Calculated properties

compound, symmetry, case, theory, remark, result, measured
orthorhombic La2Ag3Au3Al4, Amm2, -, MACE-MPA-0 (machine-learned potential), -, shear modulus (Hill average) 41.34 GPa; Young's modulus (Hill average) 107.2 GPa; Poisson's ratio (Hill average) 0.297; longitudinal speed of sound in a polycrystal 4.014 km/s; transverse speed of sound in a polycrystal 2.157 km/s; elastic Debye temperature 263.1 K, -
RbAuC2N2, R-3, -, SevenNet-0 (machine-learned potential), -, shear modulus (Hill average) 2.99 GPa; Young's modulus (Hill average) 7.99 GPa; elastic constant C11 10.37 GPa; elastic constant C12 3.76 GPa; elastic constant C13 8.41 GPa; elastic constant C33 24.52 GPa, -
double hexagonal close-packed La, -, initialized in the P63/mmc phase, DFT-r2SCAN, -, density of states within about 0.2 eV of the Fermi level 1.492 states/eV per atom; energy relative to the bcc structure -121.4 meV/atom, -
monoclinic Sc2GaN3, C2/m, -, PET-OMAD-S (machine-learned potential), -, volume 10.6 Å³/atom, -
TaNbSe2S2I4, -, "freestanding sheet, +3% in-plane uniaxial strain perpendicular to the shortest lattice vector", DFT-PBE, -, ionization energy 5.06 eV, -
rhombohedral Ag3PS3, R3c, -, HSE06@PBE, -, calculated band gap 2.04 eV, -
InHF2, P4/mmm, -, MS2, -, formation energy -1.52 eV/atom, -
trigonal Ti2Ni2Cu2Al9, P3m1, strained +1.12% in shear between [0001] and [11-20], PET-OMat-S (machine-learned potential), -, energy relative to the unstrained cell 0.321 meV/atom; shear stress 0.622 GPa, -
tetragonal ScBa2NbO6, P4/mmm, +1.6% biaxial strain parallel to (001), B3LYP, -, calculated smallest direct gap 2.221 eV, -
In5GaSe6, -, "freestanding sheet, +2.4% in-plane biaxial strain", TPSS, -, electron affinity 4.70 eV, -
cubic ZrI4, P-43m, -, r2SCAN+D3(BJ), -, calculated band gap 2.82 eV, -
trigonal GaAlAsSb, P3m1, -, PBE+D3, -, bulk modulus 58 GPa, -
rhombohedral Pd2Co3, R-3m, -0.8% biaxial strain parallel to (001), DFT-PBEsol, -, volume 12.2 Å³/atom, -
monoclinic HfTi2NiSi4, Pm, pressure: 10 GPa, DFT-PBE, -, calculated band gap 0.00 eV, -
orthorhombic ordered Al0.5In0.5, Imma, -, PET-OMAD-S (machine-learned potential), -, energy relative to the P4/mmm order 5.243 meV/atom, -
tetragonal Fe2NiB, I-4, "(001) in-plane biaxial strain of +1.5%, no out-of-plane cell relaxation", SevenNet-l3i5 (machine-learned potential), -, "energy relative to the unstrained cell 4.323 meV/atom; mean in-plane stress, positive in tension 4.822 GPa", -
rhombohedral Ta2Si4C5, R-3m, -, rVV10, -, lattice constant a 3.100 Å; lattice constant c 45.82 Å; density 6.980 g/cm³; mean distance to the nearest neighbour 1.970 Å; shortest distance from Si to its first shell of neighbours 1.867 Å; longest distance from Si to its first shell of neighbours 1.942 Å, -
rutile SnO2, P42/mnm, -, DFT-PBE, doubtful: it includes the strain energy of another functional's geometry, energy relative to the P63/mmc structure -553.8 meV/atom, -
orthorhombic ThPd, Pnma, +0.5% biaxial strain parallel to (001), SevenNet-0 (machine-learned potential), -, volume 24.7 Å³/atom, unstrained ThPd (Pnma): volume 24.25 Å³/atom (diffraction)
cubic Mg4SnSiO8, F-43m, -, DFT (LDA), doubtful, hole mass (harmonic mean over directions) 3.617 m_e, -
GeSe, -, "freestanding sheet, -0.8% in-plane uniaxial strain perpendicular to the shortest lattice vector", PET-OMAD-S (machine-learned potential), -, "energy relative to the unstrained cell 0.347 meV/atom; uniaxial stress, positive in tension -0.259 N/m", -
tetragonal ZrNiSi2, P4/mmm, -, WC, -, density of states within about 0.2 eV of the Fermi level 0.476 states/eV per atom, -
orthorhombic ZrPtSi, Pnma, strained +5.4% in shear between [001] and [010], MACE-MPA-0 (machine-learned potential), without LO-TO splitting, highest zone-center phonon frequency 354 cm-1, -
orthorhombic V2In4O9, Pbam, -, PBE+U, -, formation energy -1.87 eV/atom, -